Computed values

MACE-MPA-0 (machine-learned potential) run on CuNi3Al4 (space group Im-3m) finished: formation energy = -0.55 eV atom⁻¹
BLYP run on NiZnAl2 (space group P21/m) (remark: doubtful: it includes the strain energy of another functional's geometry) finished: formation energy = -0.28 eV atom⁻¹
PBEsol run on rhombohedral CdIn2O6Zn2 (space group R3m, No. 160) finished: formation energy = -1.42 eV atom⁻¹
r2SCAN+D3(BJ) run on orthorhombic AsGaInN (space group Pmc2_1, No. 26) (remark: doubtful: it includes the strain energy of another functional's geometry) finished: formation energy = -0.13 eV atom⁻¹
MACE-MPA-0 (machine-learned potential) run on monoclinic BiSbSnTe4 (space group C2/m, No. 12) (remark: doubtful: it includes the strain energy of another functional's geometry) finished: formation energy = -0.24 eV atom⁻¹
MACE-MPA-0 (machine-learned potential) run on monoclinic BiGaTe3 (space group C2/m, No. 12) finished: formation energy = -0.07 eV atom⁻¹
PBEsol run on hexagonal HfSiO4 (hafnium orthosilicate) (space group P6_3mc, No. 186) finished: formation energy = -2.98 eV atom⁻¹; vs experiment: HfSiO4 (I41/amd): formation enthalpy = -2050 kJ/mol (powder, 298 K, drop solution calorimetry)
MACE-MPA-0 (machine-learned potential) run on monoclinic AlGaLu2O6 (space group Cm, No. 8) finished: formation energy = -3.10 eV atom⁻¹
PBEsol run on trigonal Mg6S4SeTe (space group P3, No. 143) finished: formation energy = -1.27 eV atom⁻¹
PBEsol run on Rb2Mg2Br3I3 (space group P-6m2) finished: formation energy = -1.57 eV atom⁻¹
AM05 run on monoclinic Cd4HgMgS2Se4 (space group Cm, No. 8) finished: formation energy = -0.64 eV atom⁻¹
SevenNet-l3i5 (machine-learned potential) run on Ni3Pd (space group Pmmn) finished: formation energy = 0.01 eV atom⁻¹
LDA run on M'-yttrium tantalate (space group P2/c, No. 13) (remark: doubtful: it includes the strain energy of another functional's geometry) finished: formation energy = -3.77 eV atom⁻¹; vs experiment: formation enthalpy = -2067 kJ/mol (M' monoclinic, powder, 298 K, oxide melt solution calorimetry with literature oxide enthalpies)
LAK run on monoclinic Se3TeW2 (space group C2/m, No. 12), 2D sheet, 1 layer (remark: doubtful: it includes the strain energy of another functional's geometry) finished: formation energy = -0.32 eV atom⁻¹
PBE run on rhombohedral Na2NbO6Ta (space group R3, No. 146) finished: formation energy = -2.60 eV atom⁻¹
RPBE run on InGaPSb (space group R3m) (remark: doubtful: it includes the strain energy of another functional's geometry) finished: formation energy = -0.09 eV atom⁻¹